DFT results

Crystal  Symmetry  Case  Functional  Remark  Result  experiment
La2Fe17  R-3m  -  DFT-PBEsol  -  unit-cell parameter a 8.356 Å; unit cell dimension c 12.17 Å; mass per unit volume 8.306 g/cm³; mean NN distance 2.443 Å  -
ordered ZrS0.2Se1.8  P3m1  at 1.5 GPa  HSE06+D3  -  calculated direct band gap 1.598 eV  -
Ir3Au  P4/mmm  -  PET-OMat-S (machine-learned potential)  -  bulk modulus B 253 GPa  -
Ti6CuRhPt4  Pmmm  -  PET-OMAD-S (machine-learned potential)  -  total energy with respect to the I4/mmm-ordered phase 3.472 meV/atom  -
Sr3SnGe5P6  Cm  -  DFT-HSE06  -  calculated band gap Eg 0.28 eV  -
F1 Mn1 O1  P4_12_12  -  HSEsol  not the ground state  calculated band gap Eg 2.07 eV  -
C1 Ga2 S1  I-42d  -  DFT-r2SCAN  -  c13 84.19 GPa; c33 180.2 GPa; c44 94.73 GPa; transverse sound velocity vt of the polycrystalline aggregate 3.835 km s⁻¹; Debye characteristic temperature from elastic data 504.7 K  -
C8H6Br4  P-1  at 4 GPa  HSE06+D3  -  unit-cell parameter a 4.000 Å; b 6.973 Å; unit cell dimension c 8.243 Å; mass per unit volume 3.174 g/cm³; mean NN distance 1.333 Å; shortest center-to-vertex distance in the C coordination polyhedron 1.080 Å  C8H6Br4 (P-1): a = 4.354, b = 7.367, c = 8.714 Å (single crystal, 100 K, single-crystal X-ray diffraction, on the paper's own axes)